First-principles data

NiRuIrMgC (Pmmm)
functional: LDA
volume: 12.1 Å³ per atom

Cu3ZrS4 (P-43m)
functional: PET-OMat-S (machine-learned potential)
longitudinal speed of sound in a polycrystal: 3.993 km/s
transverse speed of sound in a polycrystal: 2.247 km/s
elastic Debye temperature: 266.4 K

inverse Heusler Fe2CoSi (F-43m), +2% biaxial strain in the (001) plane
functional: PET-OMat-S (machine-learned potential)
volume: 11.2 Å³ per atom

carbon diselenide (CSe2) (Pnma)
functional: r2SCAN+rVV10
formation energy: 0.68 eV per atom

AlInY3N5 (R3m)
functional: r2SCAN
density: 6.132 g/cm³
mean distance to the nearest neighbour: 2.329 Å
lattice constant a: 3.348 Å
lattice constant c: 40.04 Å
mean distance from the Y site to its 6 nearest neighbours: 2.392 Å

copper(I) dicyanamide (CuC2N3) (Cmcm), strained +1.2% in shear between [001] and [100]
functional: HSE06+D3(BJ)
remark: doubtful
hole mass (harmonic mean over directions): 1.050 m_e

In3Ag (Pmmn)
functional: LDA
density of states within about 0.2 eV of the Fermi level: 0.383 states/eV per atom

scheelite-type calcium molybdate (I4_1/a), -1% isotropic strain within the (001) plane
functional: LDA
volume: 12.1 Å³ per atom
observed: unstrained CaMoO4 (I41/a): volume = 12.99 Å³/atom (298 K, diffraction)

Ga4CuNi5 (P4/mmm), -1.6% isotropic strain within the (001) plane
functional: r2SCAN
calculated band gap: 0.00 eV

NiPt6Co2 (Fmmm)
functional: r2SCAN
volume: 14.0 Å³ per atom

NdCu2GeP (I4mm)
functional: HSE06
magnetic moment: 0.62 μB per atom

Sn4Pb2Se3Te3 (P2/m), at 2 GPa
functional: HSE06
calculated band gap: 0.00 eV